Computed values

At the HSE level, tetragonal La$_{2}$NiAs$_{2}$ in I4/mmm shows a volume of 26.8 Å³/atom.

According to GGA-PBEsol, trigonal Mg$_{2}$ZnAs$_{2}$ in P3m1 has a volume of 19.8 Å³/atom.

In the lab, AgTaO3 (R3c) shows a volume of 12.10 Å³/atom (diffraction). At the PET-OMat-S (machine-learned potential) level, rhombohedral AgTaO$_{3}$ in R-3 shows a volume of 14.1 Å³/atom.

According to SevenNet-0 (machine-learned potential), tetragonal CdZn$_{3}$Te$_{4}$ in P-4m2 has a volume of 31.1 Å³/atom.

At the r²SCAN level, tetragonal Cd$_{2}$SnGeP$_{4}$ in I-4 ((100)-plane biaxial strain: +2.4%) shows a volume of 24.5 Å³/atom.

According to HSE, tetragonal MgPt$_{6}$Ga in P4/mmm has a volume of 14.9 Å³/atom.

According to r²SCAN, In5SnBi2SbTe in P1 has a volume of 37.1 Å³/atom.

At the r²SCAN+D3(BJ) level, TiTa2Nb3N6 in P3m1 shows a volume of 10.5 Å³/atom.

At the HSE03 level, tetragonal CdCuOS in P4/nmm ((100)-plane biaxial strain: +1.5%) shows a volume of 18.3 Å³/atom.

At the r²SCAN level, cubic RhNiCuSn in F-43m shows a volume of 13.9 Å³/atom.

At the r²SCAN level, orthorhombic CaMgSeS in Amm2 (under uniaxial strain of -2.4% in the [010] direction) shows a volume of 23.6 Å³/atom.

At the OFR2 level, monoclinic Be$_{2}$CdSe$_{3}$ in Cc shows a volume of 20.2 Å³/atom.

At the r²SCAN level, cubic NbMo in Pm-3m shows a volume of 16.7 Å³/atom.

At the PET-OMat-S+D3(BJ) (machine-learned potential) level, orthorhombic IBr in Cmcm (remark: doubtful: it relaxed to a cell whose proportions differ from the given one's by over 8%) shows a volume of 36.2 Å³/atom.

At the HISS level, tetragonal CaTiPt$_{2}$Sn in I-4m2 shows a volume of 20.4 Å³/atom.

At the PET-MAD-S 1.6 (machine-learned potential) level, monoclinic Ti$_{2}$RuSi$_{2}$ in C2/m shows a volume of 14.5 Å³/atom.

According to PET-MAD-S 1.6 (machine-learned potential), cubic Mg$_{2}$Pt$_{6}$B in Fm-3m has a volume of 14.8 Å³/atom.

At the PET-OMAD-S (machine-learned potential) level, cubic Mg$_{2}$LaAg in F-43m shows a volume of 24.4 Å³/atom.

At the GGA-PBEsol level, HfZr3CN3 in P3m1 shows a volume of 11.9 Å³/atom.

In the lab, LiO2Cl (P42/ncm) shows a volume of 14.35 Å³/atom (293 K, diffraction). At the r²SCAN+rVV10 level, LiO2Cl in Cmcm shows a volume of 13.3 Å³/atom.

At the SevenNet-l3i5 (machine-learned potential) level, orthorhombic SnGe$_{2}$SiO$_{8}$ in Immm shows a volume of 10.0 Å³/atom.

At the rVV10 level, Pt3STe5 in R3 shows a volume of 25.4 Å³/atom.

According to Stillinger-Weber (force field), trigonal HgZn$_{3}$S$_{3}$Te in P3m1 has a volume of 23.4 Å³/atom.

According to r²SCAN, tetragonal Si$_{5}$C$_{3}$Ge$_{2}$ in I-4m2 ((001)-plane biaxial strain: -0.8%) has a volume of 13.8 Å³/atom.